Calculated properties

With DFT (LDA), we obtain for a freestanding sheet of Mo3S4Se2 (remark: doubtful) an ionization potential of 5.73 eV. With PBE+D4, we obtain for wurtzite gallium arsenide(11-20) surface (12.0 Å slab) an ionization potential of 4.99 eV. Measurements on GaAs (F-43m) find an ionisation energy of 5.4 eV. With DFT-PBEsol, we obtain for the (11-20) surface of GeSiCSn (R3m) (7.5 Å film) an ionization potential of 4.55 eV. With DFT-PBEsol, we obtain for zinc-blende gallium antimonide(110) surface (F-43m, cubic) (8.6 Å slab) an ionization potential of 4.55 eV. As measured, it has an ionisation energy of 4.91 eV ((110) face). With vdW-DF-cx, we obtain for a freestanding sheet of monoclinic SnPtSe4 (C2/m, monoclinic) (2-layer) an ionization potential of 5.52 eV. With SCAN, we obtain for monoclinic Cd2P3Cl(001) surface (C2/c, monoclinic) (11.3 Å slab) an ionization potential of 5.34 eV. With WC, we obtain for orthorhombic LiAgF2(100) surface (Pmn21, orthorhombic) (9.4 Å slab) an ionization potential of 5.90 eV. With DFT-PBE, we obtain for trigonal Al2NP(11-20) surface (P3m1, trigonal) (3.5 Å slab) an ionization potential of 5.73 eV. Calculations on a freestanding sheet of monoclinic HfSeS (Cm, monoclinic) (2-layer) with HSE06@PBE yield an ionization potential of 6.37 eV. Calculations on a freestanding sheet of trigonal MnCl3 (manganese(III) chloride) (P3212, trigonal) (layer count 1) with DFT-PBE (remark: not the ground state) yield an ionization potential of 6.67 eV. With DFT (LDA), we obtain for tetragonal WIrO4(100) surface (P-421m, tetragonal) (9.2 Å slab) an ionization potential of 5.68 eV. Calculations on a freestanding sheet of rhombohedral BiSbSeTe2 (R3m, rhombohedral) (3-layer) with DFT (r2SCAN) (remark: doubtful) yield an ionization potential of 5.02 eV. With DFT-PBE, we obtain for zinc-blende SiGe(110) surface (F-43m, cubic) (7.9 Å thick hydrogen-passivated film) an ionization potential of 4.62 eV. With DFT-PBE, we obtain for orthorhombic Hf3ZrO8(010) surface (Immm, orthorhombic) (10.3 Å slab) an ionization potential of 6.95 eV. With DFT-PBEsol, we obtain for trigonal CdZnO2(11-20) surface (P3m1, trigonal) (5.1 Å slab) an ionization potential of 5.85 eV. Calculations on a freestanding sheet of 2H-tin disulfide (layer count 1) with DFT (LDA) yield an ionization potential of 6.81 eV. As measured, SnS2 (P-3m1) has an ionisation energy of 6.44 eV (single crystal, 300 K, slight surface contamination, possible band bending, XPS). With PBE+D3(BJ), we obtain for a freestanding sheet of monoclinic Hf4PtS8Se2 (Cm, monoclinic) (2-layer) (remark: doubtful) an ionization potential of 5.83 eV. With HSE06@PBE, we obtain for orthorhombic CsRbSiBrI5(010) surface (Imm2, orthorhombic) (11.9 Å slab) an ionization potential of 6.12 eV. Calculations on the (001) surface of pyrite-type SnO2 (Pa-3) (10.3 Å film) with DFT-PBEsol yield an ionization potential of 7.42 eV. As measured, SnO2 (rutile, P42/mnm) has an ionisation energy of 8.5 eV. Calculations on a neutral Te vacancy (site 5 of 5) in a sheet of Bi3SbSeTe5 (20-site supercell) with PBEsol+D3(BJ) (remark: doubtful) yield an ionization potential of 4.85 eV. With DFT-PBEsol, we obtain for orthorhombic Ag2Tl2AsCl(100) surface (Pmn21, orthorhombic) (9.2 Å slab) an ionization potential of 4.35 eV. Calculations on a sheet of WSSe (Cm) (1 layer) with HSE06@PBE yield an ionization potential of 5.51 eV. With revPBE, we obtain for monoclinic hafnium oxide(010) surface (P21/c, monoclinic) (7.7 Å slab) an ionization potential of 3.50 eV. With PBEsol+D3(BJ), we obtain for orthorhombic Cd2SeTe(100) surface (Pmn21, orthorhombic) (4.4 Å slab) an ionization potential of 5.79 eV. With DFT-PBEsol, we obtain for the (010) surface of CdBiS2Br (C2/m) (4.0 Å film) an ionization potential of 6.32 eV. Calculations on a freestanding sheet of tetragonal LiOH (lithium hydroxide) (P4/nmm, tetragonal) (3-layer) with PBE+D3(BJ) yield an ionization potential of 4.95 eV. With DFT (LDA), we obtain for monoclinic NaAgH2F4(010) surface (C2/m, monoclinic) (8.8 Å slab) an ionization potential of 6.08 eV. Calculations on a (010) slab of orthorhombic Cd2SnO4 (cadmium stannate) (Pbam, orthorhombic) (5.0 Å slab) with DFT-PBEsol yield an ionization potential of 5.71 eV. Calculations on cubic SiSn(110) surface (F-43m, cubic) (6.4 Å thick hydrogen-passivated film) with HSE06@PBE yield an ionization potential of 5.00 eV. With PBE+D3, we obtain for a freestanding sheet of monoclinic In3Ga5Se8 (Cm, monoclinic) (layer count 1) an ionization potential of 5.80 eV. With PBE+D3, we obtain for a freestanding sheet of hexagonal InTe (indium monotelluride) (P63/mmc, hexagonal) (3-layer) an ionization potential of 4.93 eV. Calculations on a (111) film of SrF2 (about 10 Å thick, with H for the outermost F) with DFT-PBEsol yield an ionization potential of 5.59 eV.